Computed values

| Compound | Symmetry | System | Functional | Remark | Result | expt. |
|---|---|---|---|---|---|---|
| CsCdIrCl6 | P312 | in the unit cell of CsMgIrCl6 | PBEsol | doubtful | mean electron effective mass 1.87 electron masses | - |
| C16H4I4As4 | P-1 | at 1.5 GPa | N12 | - | calculated band gap 0.00 eV | - |
| La2LuSn2 | Immm | - | PBEsol | - | density of states within about 0.2 eV of the Fermi level 0.929 states/eV per atom; shear modulus (Hill average) 33.21 GPa; Young's modulus (Hill average) 83.65 GPa; Poisson's ratio (Hill average) 0.260; longitudinal speed of sound in a polycrystal 3.678 km/s; transverse speed of sound in a polycrystal 2.096 km/s | - |
| body-centered cubic Nb | - | - | r2SCAN | - | bulk modulus 173 GPa | bulk modulus = 170 GPa |
| C8H8N2O2 | C2/c | - | HISS | - | calculated smallest direct gap 3.951 eV | - |
| RuCuAl | Imma | +1% axial strain in the [001] direction | r2SCAN | - | longest distance from Ru to its first shell of neighbours 2.997 Å; mean transverse strain -0.272 % | - |
| AuAlSiSe4 | I-4 | - | SevenNet-0 (machine-learned potential) | - | lowest optical phonon at the zone centre (negative if imaginary) 29.77 cm⁻¹ | - |
| alpha-CF4 | C2/c | at 0.5 GPa | rVV10 | doubtful: two programs disagree under rVV10 | volume 12.0 Å³ per atom | CF4 (C2/c) at ambient pressure: volume = 13.28 Å³/atom (diffraction) |
| CrFe5Ni | R3m | - | PBEsol+DMFT | - | largest lasting moment of a d shell in the paramagnet 1.182 μB; largest instantaneous moment of a d shell 2.115 μB; mass enhancement of the quasiparticles 2.116 | - |
| BaSr2Ca3 | P4/mmm | - | HSE06 | - | density of states within about 0.2 eV of the Fermi level 1.165 states/eV per atom | - |
| Ba6SnO8 | Fm-3m | - | PBEsol | - | bulk modulus 79 GPa | - |
| Co4Zn3Sn | I4/mmm | on the lattice of Rh4Zn3Sn | r2SCAN | - | mean distance to the nearest neighbour 2.595 Å; mean distance from the Co site to its 14 nearest neighbours 2.810 Å | - |
| V2Fe3Al | P4/mmm | - | MGGAC | - | net magnetic moment 0.16 μB per atom | - |
| Ti2HfIr2CoAl2 | P-4m2 | - | r2SCAN | - | volume 14.8 Å³ per atom | - |
| LaNiGeN | P4/nmm | - | r2SCAN | - | volume 16.0 Å³ per atom | - |
| Sr3As2O8 | R-3m | in the unit cell of Sr3Nb2O8 | r2SCAN | - | hole mass (harmonic mean over directions) 2.539 m_e | - |
| Co5Si3 | Cmmm | - | optB88-vdW | - | density of states within about 0.2 eV of the Fermi level 0.575 states/eV per atom; spin polarisation near the Fermi level 0.43 %; largest spin moment on one atom 0.393 μB | - |
| PtLi7 | Fm-3m | +3% (001) biaxial strain, out-of-plane dimension fixed | HSE06 | - | calculated band gap 0.00 eV | - |
| Ge4RuP4 | P1 | -0.75% axial strain in the [100] direction | MVS | - | hole mass (harmonic mean over directions) 0.991 m_e | - |
| YScCS | P6_3mc | - | PBEsol | - | volume 16.7 Å³ per atom | - |
| MgScNO | Pbcm | at 6 GPa | TASK | doubtful | hole mass (harmonic mean over directions) 0.509 m_e | - |
| La4NiPdN4 | Cmmm | - | LDA | - | density of states within about 0.2 eV of the Fermi level 0.217 states/eV per atom | - |
| HF | Fm-3m | at 1.5 GPa | r2SCAN+rVV10 | - | onset of strong absorption (10 per μm) 4.615 eV; reflectance at 589 nm 12.14 %; refractive index at 589 nm 2.069; extinction coefficient at 589 nm 0.000; refractive index at 193 nm 2.585; extinction coefficient at 193 nm 0.784 | - |
| TiPd3 | Pmmn | (001) plane strained biaxially by +3% | r2SCAN | - | energy relative to the unstrained cell 22.39 meV/atom; mean in-plane stress, positive in tension 7.746 GPa | - |
| rock-salt KCl | Fm-3m | - | PBEsol | - | lattice constant a 6.247 Å; density 2.031 g/cm³; mean distance to the nearest neighbour 3.124 Å | a = 6.293 Å (fcc, 298 K), density = 1.988 g/cm³ (directly measured bulk density) |
| Mg2BeCd2HgTe6 | Pm | - | PBEsol | - | hole mass (harmonic mean over directions) 0.229 m_e | - |
| D019 WIr3 | P63/mmc | +1.6% biaxial strain in the (11-20) plane | LDA | - | calculated band gap 0.00 eV | - |
| Ba6Bi3O2 | I4/mmm | - | PBEsol | - | bulk modulus 33 GPa | - |
| LaBr3 | R-3 | in the unit cell of YBr3 | HSE06+D3 | - | bulk modulus 14 GPa | - |
| LaSeH | P-6m2 | - | HSEsol | - | onset of strong absorption (10 per μm) 3.638 eV; reflectance at 589 nm 22.42 %; refractive index at 589 nm 2.799; extinction coefficient at 589 nm 0.000; refractive index at 193 nm 2.804; extinction coefficient at 193 nm 1.954 | - |
| TaNb2VN4 | Pmm2 | at 6 GPa | PET-MAD-S 1.6 (machine-learned potential) | without LO-TO splitting | highest zone-center phonon frequency 733 cm⁻¹ | - |
| C2H12Al2N2 | P2_1/c | - | PBEsol+D3(BJ) | doubtful: it includes the strain energy of another functional's geometry | formation energy -0.22 eV per atom | - |